DFT results

r2SCAN+U+rVV10 predicts that Co1 Cu1 I3 (space group P6_3) has a formation energy per atom of -0.13 eV per atom. r2SCAN predicts that Cu1 Pt2 Zn1 (space group I4/mmm) has a volumetric mass density of 15.63 g/cc, an energy of cohesion of 4.60 eV per atom and an electronic density of states at the Fermi level N(E_F) of 0.33 per eV per atom. r2SCAN+rVV10 gives As2 Pt1 Si2 (space group P2_1) a B_0 of 128 GPa. r2SCAN gives Ag2 Fe1 S4 Sn1 (space group I-42m) a volumetric mass density of 4.71 g/cc, an E_hull (compound itself excluded from the hull) of 24 meV per atom and an energy of cohesion of 3.57 eV per atom. Experiment gives Ag2 Fe1 S4 Sn1 (I-42m) a density of 4.77 g/cm³ (hocartite, tetragonal). PBEsol+DMFT at 600 K, paramagnetic gives Fe4 O11 Sr4 (space group P4/mmm) (double counting: following, kelvin: 600) a maximum persistent local moment μ_loc (one Cartesian component, paramagnetic DMFT) of 4.5 μ_B and a largest equal-time local moment ⟨m_z²⟩^(1/2) from dynamical mean-field theory (DMFT) of 4.53 μ_B. r2SCAN predicts that MoRe3Co2P3 (space group Amm2) (no spin) has a volumetric mass density of 12.79 g/cc, an energy of cohesion of 5.62 eV per atom and an electronic density of states at the Fermi level N(E_F) of 0.489 per eV per atom. r2SCAN gives Sr2CoO3Cl (space group P4/nmm) a computed E_g of 0.62 eV. r2SCAN linear response, Monte Carlo gives Sr2CrO3 (space group Immm) (transition: Néel) a T_N (linear response) of 305 K. r2SCAN+rVV10 predicts that B2 O3 (space group Cmcm) has a volumetric mass density of 2.44 g/cc, an E_hull (compound itself excluded from the hull) of 45 meV per atom and an energy of cohesion of 6.77 eV per atom. As measured, B2 O3 (amorphous) has a density of 1.844 g/cm³ (291 to 298 K). As measured, B2 O3 (phase not stated) has a cohesive energy of 3145.7 kJ/mol (298.15 K, enthalpy of atomisation at 298 K). PBEsol gives Al1 Co6 Lu6 Ni16 (space group Fm-3m) a volumetric mass density of 10.32 g/cc and an electronic density of states at the Fermi level N(E_F) of 1.20 per eV per atom. r2SCAN gives Hf1 Sn2 (space group P6_222) a formation energy per atom of -0.26 eV per atom. HSE06 predicts that K3ZrBBr10 (space group R3c) has a computed minimum direct band gap of 4.15 eV. r2SCAN+U gives Cs3Co2O5 (space group C2/m) a volumetric mass density of 4.88 g/cc and an E_hull (compound itself excluded from the hull) of 37 meV per atom. r2SCAN predicts that Cs2RuAsH6 (space group Imm2) has a total magnetic moment per atom of 0.00 μ_B/atom. r2SCAN+rVV10 predicts that As2 Bi1 I3 Te3 (space group C2/m) has a formation energy per atom of -0.20 eV per atom. r2SCAN predicts that Cu1 K2 La1 Nb1 O7 (space group I4mm) has a largest atomic magnetic moment of 0.14 μ_B, a magnetization of 0.01 T, an absolute spin polarisation at the Fermi level of 53 % and a lowest energy among non-FM spin configurations, referenced to FM of 5 meV per magnetic atom. derived from G₀W₀@HSE06 predicts that CsAgO (space group Cmcm) has a G0W0 correction to the HSE06 band gap of 0.84 eV. PBE predicts that Cu1 Pt7 (space group Fm-3m) has a B_0 of 238 GPa. r2SCAN gives Br3 Mn1 (space group R-3c) a cell volume per atom of 26.4 A^3/atom. r2SCAN predicts that Bi1 Cs2 F6 Rb1 (space group Fm-3m) has a cell volume per atom of 23.6 A^3/atom. In the lab, Bi1 Cs2 F6 Rb1 (Fm-3m) shows a volume of 22.96 Å³/atom (diffraction). r2SCAN+D4 gives Br1 Cl1 H2 O5 (space group Cm) a computed minimum direct band gap of 3.22 eV. r2SCAN+rVV10 predicts that CsPdCl3 (space group Pm-3m) has a largest atomic magnetic moment of 0.74 μ_B, a magnetization of 0.00 T and a lowest energy among non-FM spin configurations, referenced to FM of -55 meV per magnetic atom. r2SCAN gives In2 O12 Te1 Ti3 (space group Cmm2) a total magnetic moment per atom of 0.00 μ_B/atom. r2SCAN predicts that Co7 Pt1 (space group P-3m1) has a computed E_g of 0.00 eV.